Calculated properties

Within r²SCAN+rVV10, KTiO(OH)3 [R-3c] is found to have a self-trapped hole level depth of 2.88 eV, a self-trapped hole (STH) binding energy of 1.10 eV and a STH level depth on oxygen of 2.88 eV. Within r²SCAN+rVV10, a CaNa<sub>3</sub>Cs<sub>4</sub>SbTe<sub>3</sub>(001) slab [C2/m] is found to have an ionization energy (IE) calculated with a semilocal XC functional of 2.20 eV and an electron affinity (semilocal DFT) of 0.31 eV. Within r2SCAN, Hf2NbSi2 [P4/mbm] is found to have a modulus of rigidity of 118 GPa and an E-modulus of 286 GPa. Within r²SCAN+rVV10, a La<sub>2</sub>SbN(110) slab [C2/c] is found to have a surface energy σ of 0.68 J/m2. yttrium orthoaluminate (YAlO<sub>3</sub>) [C2/c] was studied in r2SCAN, where its heat of formation equals -3.62 eV atom⁻¹. Experiment gives YAlO3 (perovskite, Pnma) a formation enthalpy of -1813.4 kJ/mol, or -3.7589 eV/atom (298 K). the cerium nickel nitride Ce<sub>4</sub>Ni<sub>3</sub>N<sub>7</sub> [Immm] was studied in r²SCAN+rVV10, where its mass density equals 8.01 g/cc, its signed distance to the hull of all other phases (positive above) equals 6 meV per atom, its cohesive energy (E<sub>coh</sub>) equals 5.87 eV atom⁻¹ and its D(E<sub>F</sub>) equals 0.30 per eV per atom. Bi<sub>6</sub>O<sub>8</sub>Se [P4/mmm] was studied in r²SCAN+rVV10, where its heat of formation equals -1.18 eV atom⁻¹. Hf2GeSiO8 [I-4] was studied in HSE06, where its calculated bandgap energy equals 6.46 eV. the strontium gallium telluride Sr<sub>3</sub>GaTe<sub>4</sub> [R-3m] was studied in r2SCAN, where its modulus of rigidity equals 18 GPa and its E-modulus equals 45 GPa. akimotoite (magnesium metasilicate) [R-3] was studied in HSE06+D3, where its calculated bandgap energy equals 8.51 eV. In experiments on MgSiO3 (enstatite, Pbca), the band gap is 8.8 eV (300 K, normal-incidence specular reflectance). Lu4Al2C5 [P-1] was studied in r2SCAN, where its heat of formation equals -0.50 eV atom⁻¹. Within r²SCAN+rVV10, the (001) surface plane of tantala (Ta<sub>2</sub>O<sub>5</sub>) [C2/m] (remark: may be polar) is found to have a surface energy σ of 3.25 J/m2. Within r2SCAN, intermetallic NbGaAl<sub>2</sub> [I-4m2] is found to have a K<sub>0</sub> of 137 GPa. Within r²SCAN+rVV10, CsBa3O(N3)2F3 [C2/m] is found to have a magnetic moment per atom of 0.00 μ_B/atom. Within r2SCAN, Ga<sub>8</sub>In<sub>9</sub>Cu<sub>18</sub>GdO<sub>36</sub> [P3m1] is found to have a heat of formation of -1.42 eV atom⁻¹. Within r²SCAN+rVV10, Al<sub>4</sub>In<sub>4</sub>NiMgF<sub>30</sub> [P-1] (no spin) is found to have a heat of formation of -3.20 eV atom⁻¹. YO [R-3m] was studied in r2SCAN, where its K<sub>0</sub> equals 113 GPa. Within r2SCAN, intermetallic La<sub>23</sub>Zr [P6<sub>3</sub>/mcm] is found to have a cohesive energy (E<sub>coh</sub>) of 3.98 eV atom⁻¹. Within r²SCAN+rVV10, BaSiPO<sub>4</sub>N [P3<sub>2</sub>21] is found to have a mass density of 3.98 g/cc, a signed distance to the hull of all other phases (positive above) of 140 meV per atom and a cohesive energy (E<sub>coh</sub>) of 5.90 eV atom⁻¹. Within r2SCAN, the yttrium hafnium nitride Y<sub>7</sub>HfN<sub>8</sub> [Fm-3m] is found to have a mass density of 6.70 g/cc, a signed distance to the hull of all other phases (positive above) of 7 meV per atom, a cohesive energy (E<sub>coh</sub>) of 6.56 eV atom⁻¹ and a D(E<sub>F</sub>) of 0.11 per eV per atom. Within r²SCANh, TlGe<sub>52</sub>Bi [R3m] is found to have a mass density of 5.56 g/cc and a signed distance to the hull of all other phases (positive above) of 39 meV per atom. TiO2 [Pbcn] was studied in r2SCAN, where its volume per atom equals 10.3 Å3/atom. In experiments on TiO2 (P42/mnm), the volume is 10.41 Å³/atom (diffraction). the lanthanum yttrium titanium oxide La<sub>3</sub>YTi<sub>2</sub>O<sub>10</sub> [Pm] was studied in r2SCAN, where its modulus of rigidity equals 55 GPa and its E-modulus equals 144 GPa. ordered In<sub>0.8</sub>Ga<sub>0.2</sub>As [I-4m2] (start: HSE06, carriers: electrons) was studied in G0W0@HSE06, with spin-orbit coupling where it matters, at 300 K, where its DOS mass of electrons m<sub>de</sub> from G0W0 quasiparticle bands equals 0.03 m_0.